DFT results

Q: What does RPBE give for Al$_2$NP (P$\bar{4}$m2, #115)?
A: The density of states within about 0.2 eV of the Fermi level is 0.070 states/eV per atom.

Task: estimate the rSCAN result for Sc$_2$ZrAs$_2$S$_2$ (Pmmm, #47) (biaxially strained by -3% in the (010) plane).
Answer: density of states within about 0.2 eV of the Fermi level 0.350 states/eV per atom

Task: estimate the r2SCAN meta-GGA result for CaPb$_3$ (Pm$\bar{3}$m, #221) (remark: doubtful).
Answer: density of states within about 0.2 eV of the Fermi level 0.363 states/eV per atom and mean Fermi velocity 5.580 10⁵ m/s

Task: estimate the optB88-vdW result for NaGaSeTe (P63mc).
Answer: density of states within about 0.2 eV of the Fermi level 0.946 states/eV per atom

Q: What does r2SCAN meta-GGA give for tetragonal Mo$_2$N?
A: The density of states within about 0.2 eV of the Fermi level is 0.648 states/eV per atom.

Task: estimate the PW91 result for NiCuAl$_2$ (Imm2, #44) (uniaxially strained by +1% along [001], zero transverse strain).
Answer: density of states within about 0.2 eV of the Fermi level 0.374 states/eV per atom and mean Fermi velocity 6.839 10⁵ m/s

Q: What does DFT (PBEsol) give for VCr$_3$Si$_4$ (R3, #146) (biaxially strained by +0.8% in the (0001) plane)?
A: The density of states within about 0.2 eV of the Fermi level is 0.918 states/eV per atom, the energy relative to the unstrained cell is 1.952 meV/atom and the mean in-plane stress, positive in tension is 3.144 GPa.

Task: estimate the DFT (PBEsol) result for Hf3ZrCN3 (R3m) (+1% uniaxial strain along [0001], other dimensions held).
Answer: density of states within about 0.2 eV of the Fermi level 0.292 states/eV per atom

Task: estimate the DFT (PBEsol) result for NiAu (C2/m, #12) (biaxially strained by -2% in the (100) plane).
Answer: density of states within about 0.2 eV of the Fermi level 1.171 states/eV per atom, spin polarisation near the Fermi level -57.30 %, largest spin moment on one atom 0.328 μB and mean in-plane stress, positive in tension -6.633 GPa

Q: What does DFT (PBE) give for TiNbInC (P6$_3$mc, #186)?
A: The density of states within about 0.2 eV of the Fermi level is 0.361 states/eV per atom.

Task: estimate the DFT-LDA result for MnB$_2$ (P6/mmm, #191) (shear strain of +6.75% between the [11$\bar{2}$0] and [0001] directions) (remark: not the ground state).
Answer: density of states within about 0.2 eV of the Fermi level 0.342 states/eV per atom, mean Fermi velocity 4.577 10⁵ m/s, spin polarisation near the Fermi level 0.49 % and largest spin moment on one atom 1.681 μB
When unstrained MnB2 (P6/mmm) is measured, the ordered moment is 2.6 μB (for Mn, 77 K).

Q: What does r2SCAN meta-GGA give for Al$_2$Ti (Immm, #71) (cell parameters taken from Al$_2$Cu)?
A: The density of states within about 0.2 eV of the Fermi level is 1.070 states/eV per atom and the mean Fermi velocity is 2.959 10⁵ m/s.

Task: estimate the revPBE result for La$_2$AgGe$_3$Si$_3$ (Amm2, #38).
Answer: density of states within about 0.2 eV of the Fermi level 0.314 states/eV per atom

Task: estimate the DFT (PBE) result for YZn$_3$C$_2$ (P6/mmm, #191).
Answer: density of states within about 0.2 eV of the Fermi level 0.418 states/eV per atom

Task: estimate the r2SCAN meta-GGA result for SnGe (P6$_3$mc, #186).
Answer: density of states within about 0.2 eV of the Fermi level 0.019 states/eV per atom, shear modulus (Hill average) 36.33 GPa, Young's modulus (Hill average) 89.38 GPa, energy relative to the P3m1 structure -44.13 meV/atom, Poisson's ratio (Hill average) 0.230 and Vickers hardness (empirical estimate) 5.485 GPa

Q: What does DFT-LDA give for ZrSi$_3$C$_2$Ge$_2$ (Amm2, #38) (P = 10 GPa)?
A: The density of states within about 0.2 eV of the Fermi level is 0.455 states/eV per atom.

Q: What does PBE+D3 give for In$_3$BP$_2$As$_2$ (R3m, #160)?
A: The density of states within about 0.2 eV of the Fermi level is 0.037 states/eV per atom.

Q: What does rSCAN give for L12 VPd$_3$ (remark: not the ground state)?
A: The density of states within about 0.2 eV of the Fermi level is 0.818 states/eV per atom, the mean Fermi velocity is 3.020 10⁵ m/s, the spin polarisation near the Fermi level is 62.82 % and the largest spin moment on one atom is 1.589 μB.

Task: estimate the r²SCAN+rVV10 result for TaGe$_2$Sb (R3m, #160) (biaxially strained by +3% in the (0001) plane).
Answer: density of states within about 0.2 eV of the Fermi level 0.512 states/eV per atom, mean Fermi velocity 3.516 10⁵ m/s, energy relative to the unstrained cell 15.26 meV/atom and mean in-plane stress, positive in tension 3.750 GPa

Task: estimate the optB88-vdW result for zinc-blende InBi (biaxially strained by -1.6% in the (110) plane) (remark: doubtful).
Answer: density of states within about 0.2 eV of the Fermi level 0.119 states/eV per atom

Q: What does r2SCAN meta-GGA give for TiMo$_2$ (Fmmm, #69)?
A: The density of states within about 0.2 eV of the Fermi level is 0.945 states/eV per atom and the mean Fermi velocity is 4.760 10⁵ m/s.

Q: What does DFT-LDA give for PtMoSe$_4$ (P2/m, #10)?
A: The density of states within about 0.2 eV of the Fermi level is 0.597 states/eV per atom.

Q: What does DFT (PBEsol) give for GaBPSb (R3m, #160)?
A: The density of states within about 0.2 eV of the Fermi level is 0.319 states/eV per atom and the mean Fermi velocity is 10.19 10⁵ m/s.

Q: What does vdW-DF2 give for Sn$_2$Ge$_3$Si$_3$ (Cm, #8)?
A: The density of states within about 0.2 eV of the Fermi level is 0.064 states/eV per atom.

Task: estimate the DFT (PBE) result for Mn (Fm$\bar{3}$m, #225).
Answer: density of states within about 0.2 eV of the Fermi level 1.513 states/eV per atom, mean Fermi velocity 3.961 10⁵ m/s, shear modulus (Hill average) 127.2 GPa, Young's modulus (Hill average) 332.1 GPa, elastic constant C11 391.0 GPa and elastic constant C12 230.0 GPa
Experiment gives Mn (complex cubic, I-43m) a Young's modulus of 201 GPa. Experiment gives Mn (α, cubic, I-43m) a shear modulus of 78 GPa.

Q: What does r2SCAN meta-GGA give for Hf2RuNi (P4/mmm)?
A: The density of states within about 0.2 eV of the Fermi level is 0.649 states/eV per atom.

Q: What does PW91 give for Hf$_2$TiMoSi$_4$ (Pmmm, #47)?
A: The density of states within about 0.2 eV of the Fermi level is 0.609 states/eV per atom.

Task: estimate the DFT (PBE) result for Co (Im$\bar{3}$m, #229).
Answer: density of states within about 0.2 eV of the Fermi level 1.499 states/eV per atom, mean Fermi velocity 3.193 10⁵ m/s, spin polarisation near the Fermi level -80.60 % and largest spin moment on one atom 1.740 μB
As measured, Co (Im-3m) has an ordered moment of 1.7 μB (film, for Co).

Task: estimate the rev-vdW-DF2 result for ZrNbMo$_2$N$_4$ (P2/m, #10) (biaxially strained by -0.75% in the (001) plane).
Answer: density of states within about 0.2 eV of the Fermi level 0.311 states/eV per atom

Task: estimate the r2SCAN meta-GGA result for SmPtGa$_3$ (I$\bar{4}$m2, #119).
Answer: density of states within about 0.2 eV of the Fermi level 0.963 states/eV per atom, spin polarisation near the Fermi level 55.33 % and largest spin moment on one atom 5.324 μB

Q: What does DFT (PBEsol) give for CoPd (R$\bar{3}$m, #166) (uniaxially strained by -1.5% along [0001], zero transverse strain)?
A: The density of states within about 0.2 eV of the Fermi level is 1.067 states/eV per atom, the mean Fermi velocity is 3.588 10⁵ m/s, the spin polarisation near the Fermi level is -73.85 %, the largest spin moment on one atom is 1.896 μB, the energy relative to the unstrained cell is 3.821 meV/atom and the uniaxial stress, positive in tension is -6.259 GPa.
In experiments on unstrained CoPd (alloy, Fm-3m), the ordered moment is 2 μB (for Co, neutron diffuse scattering).

Task: estimate the DFT (PBEsol) result for MnTe (P6$_3$/mmc, #194) (remark: not the ground state; doubtful).
Answer: density of states within about 0.2 eV of the Fermi level 1.005 states/eV per atom, mean Fermi velocity 3.385 10⁵ m/s and spin polarisation near the Fermi level -35.11 %